Calculated properties

When RbYF4 in R-3m is calculated with PBEsol, the incompressibility is 55 GPa.
When tetragonal In₇AlP₈ in P-42m, tetragonal is calculated with PET-OMat-S (machine-learned potential), the incompressibility is 61 GPa.
We ran rev-vdW-DF2 on trigonal HfSnSe₄ in P-3m1, trigonal and found that its incompressibility is 33 GPa.
When orthorhombic K₂CrO₄ in Cmcm, orthorhombic is calculated with MACE-MPA-0 (machine-learned potential), the incompressibility is 25 GPa. In the lab, K2CrO4 (Pnma) shows a bulk modulus of 26 GPa.
We ran PET-OMat-S (machine-learned potential) on Sn2GeSi in Pmm2 and found that its incompressibility is 48 GPa.
When monoclinic Zn₂SnSiN₄ in Pc, monoclinic is calculated with MACE-MPA-0 (machine-learned potential), the incompressibility is 153 GPa.
We ran GFN1-xTB (tight binding) on monoclinic Al₃PAs₂ in Cc, monoclinic and found that its incompressibility is 68 GPa.
We ran PBE on bcc Nb and found that its incompressibility is 172 GPa. Experimentally, Nb (Im-3m) has a bulk modulus of 170 GPa (polycrystal, 293 K).
When trigonal Mg₃P₂ in P-3m1, trigonal is calculated with PET-OMat-S (machine-learned potential), the incompressibility is 62 GPa.
When hexagonal Li₂Zn in P6/mmm, hexagonal is calculated with r2SCAN, the incompressibility is 32 GPa.
We ran MACE-MPA-0 (machine-learned potential) on Ca6AuSiN2 in Fm-3m (on the lattice of Ca6SiGeN2) and found that its incompressibility is 42 GPa.
When hexagonal Hf₃Si₃N₈ in P-6, hexagonal is calculated with PET-OMat-S (machine-learned potential), the incompressibility is 152 GPa.
When monoclinic ScGaO₃ in C2/m, monoclinic is calculated with SevenNet-0+D3(BJ) (machine-learned potential), the incompressibility is 142 GPa.
When rhombohedral GeSi₉ in R3m, rhombohedral is calculated with GFN1-xTB (tight binding), the incompressibility is 83 GPa.
When Sc3Al2BN6 in C2/m is calculated with PBEsol, the incompressibility is 171 GPa.
When orthorhombic MnCo₇ in Pmm2, orthorhombic is calculated with MACE-MPA-0 (machine-learned potential), the incompressibility is 145 GPa.
When cubic LiCoSc₂ in Fm-3m, cubic is calculated with r2SCAN, the incompressibility is 79 GPa.
We ran PBEsol on rhombohedral Cd₂AsCl in R3m, rhombohedral and found that its incompressibility is 33 GPa.
We ran PET-OMAD-S (machine-learned potential) on tetragonal K₃BrI₂ in P4/mmm, tetragonal and found that its incompressibility is 15 GPa.
When tetragonal Th₂SbO₂I in P4mm, tetragonal (at the lattice parameters of Th₂AsO₂I) is calculated with PBEsol, the incompressibility is 82 GPa.
When tetragonal Sn₂SeTe in P4/mmm, tetragonal (under 1.5 GPa pressure) is calculated with r2SCAN, the incompressibility is 54 GPa.
We ran PBE on cubic Cu in Fm-3m, cubic and found that its incompressibility is 139 GPa. Experiment gives it a bulk modulus of 140 GPa (cold-drawn).
We ran MACE-MPA-0 (machine-learned potential) on trigonal Ca₄AlGa₃Si₄H₄ in P3m1, trigonal and found that its incompressibility is 60 GPa.
We ran GFN1-xTB (tight binding) on tetragonal Ga₄Al₃As₆P in I-4m2, tetragonal and found that its incompressibility is 60 GPa.
When hexagonal NaNbSe₂ in P6₃/mmc, hexagonal is calculated with PBE, the incompressibility is 62 GPa.
We ran PBEsol on CdZnS2 in P3m1 (on the lattice of CdZnSe2) and found that its incompressibility is 34 GPa.
When body-centered cubic Ta is calculated with SCAN, the incompressibility is 212 GPa. In experiments on it, the bulk modulus is 200 GPa (bcc).
When LiBr in P63/mmc is calculated with PET-OMAD-S+D3(BJ) (machine-learned potential), the incompressibility is 31 GPa. In the lab, LiBr (rock salt, Fm-3m) shows a bulk modulus of 23.83 GPa (300 K, isothermal, from single-crystal elastic constants, ultrasonic pulse).
We ran PBE on tetragonal NbP in I4₁md, tetragonal and found that its incompressibility is 190 GPa. Measurements on it find a bulk modulus of 207 GPa (synchrotron XRD in a diamond anvil cell).
When cubic AgBr in Fm-3m, cubic (at the lattice parameters of AgCl) is calculated with PET-OMAD-S (machine-learned potential), the incompressibility is 92 GPa. Measurements on unstrained AgBr (rock salt, Fm-3m) find a bulk modulus of 40.6 GPa (298 K, adiabatic, ultrasonic pulse).
We ran MACE-MPA-0+D3(BJ) (machine-learned potential) on orthorhombic RbScHf₂O₆ in Amm2, orthorhombic and found that its incompressibility is 138 GPa.
When MoZrCN in P4/mmm (on the lattice of HfZrCN) is calculated with PBEsol, the incompressibility is 203 GPa.